Computed values

## CoCu3Al6 (P3m1)
DFT (r2SCAN) results
mean atomic volume: 14 A^3/atom

## Rb2PdAu2(CN)4 (No. 2)
r2SCANh results
mean atomic volume: 21 A^3/atom

## LiOH·H2O (No. 36)
r2SCAN+D4 results
mean atomic volume: 7 A^3/atom
experimental value: LiH3O2 (C2/m): volume = 7.59 Å³/atom (diffraction)

## AgBiTe2 (R-3m)
HSEsol results
mean atomic volume: 28 A^3/atom
experimental value: AgBiTe2 (P-3m1): volume = 29.89 Å³/atom (diffraction)

## CsFe2Se3 (No. 63)
DFT (r2SCAN) results
mean atomic volume: 29 A^3/atom

## Ni3Al3Si4 (Im-3m)
DFT (PBE) results
mean atomic volume: 14 A^3/atom

## Ca2PbSnO6 (R3), no spin
DFT (r2SCAN) results
mean atomic volume: 14 A^3/atom

## Ce2Mn2Cu9Zn6 (No. 166)
DFT (PBE) results
mean atomic volume: 15 A^3/atom

## Lu2Ni2Pb (No. 71)
DFT (r2SCAN) results
mean atomic volume: 19 A^3/atom

## Ti2SnB2 (No. 187)
DFT (PBE) results
mean atomic volume: 13 A^3/atom

## SrCd2I6 (No. 166)
HSE06+D3 results
mean atomic volume: 37 A^3/atom

## Mn3V2SbO12 (No. 9)
r2SCAN+U results
mean atomic volume: 10 A^3/atom

## cubic SrMnO3
r2SCAN+U+rVV10 results
mean atomic volume: 11 A^3/atom
experimental value: SrMnO3 (P63/mmc): volume = 11.64 Å³/atom (diffraction)

## Os2ReO6 (No. 136)
DFT (r2SCAN) results
mean atomic volume: 11 A^3/atom

## RbAgH2 (No. 71)
DFT (r2SCAN) results
mean atomic volume: 20 A^3/atom

## ZnGaAlTe4 (I-4)
r2SCAN+rVV10 results
mean atomic volume: 30 A^3/atom

## Co2NiPt (No. 131)
DFT (r2SCAN) results
mean atomic volume: 12 A^3/atom

## LaRh2B (No. 63)
DFT (r2SCAN) results
mean atomic volume: 16 A^3/atom

## Ru9Zn7Sb8 (No. 225)
DFT (r2SCAN) results
mean atomic volume: 18 A^3/atom
experimental value: volume = 17.58 Å³/atom (293 K, diffraction)

## Mn6FeOsIr2 (I41md)
DFT (r2SCAN) results
mean atomic volume: 14 A^3/atom

## Pd2CuZn (No. 123), NM calculation
DFT (r2SCAN) results
mean atomic volume: 14 A^3/atom

## NiTi2S4 (No. 227)
DFT (PBEsol) results
mean atomic volume: 17 A^3/atom

## CuCoSnS4 (No. 74)
DFT (r2SCAN) results
mean atomic volume: 18 A^3/atom

## MgGa2Se4 (I-4)
DFT (PBE) results
mean atomic volume: 26 A^3/atom

## MgAlV3N5 (P3m1)
DFT (r2SCAN) results
mean atomic volume: 9 A^3/atom

## LiBaLuS3 (No. 63)
DFT (r2SCAN) results
mean atomic volume: 23 A^3/atom

## Mn5O8(OH)2 (No. 8)
r2SCAN+U results
mean atomic volume: 9 A^3/atom

## BaGaSn (No. 187)
DFT (r2SCAN) results
mean atomic volume: 32 A^3/atom

## LuYO3 (No. 161)
DFT (r2SCAN) results
mean atomic volume: 14 A^3/atom

## CrS (No. 57)
DFT (PBE) results
mean atomic volume: 15 A^3/atom
experimental value: CrS (P63/mmc): volume = 14.81 Å³/atom (diffraction)

## Rb2SeCl6 (No. 225)
DFT (PBE) results
mean atomic volume: 31 A^3/atom
experimental value: volume = 27.59 Å³/atom (diffraction)

## K2Ga3 (No. 139)
DFT (PBE) results
mean atomic volume: 29 A^3/atom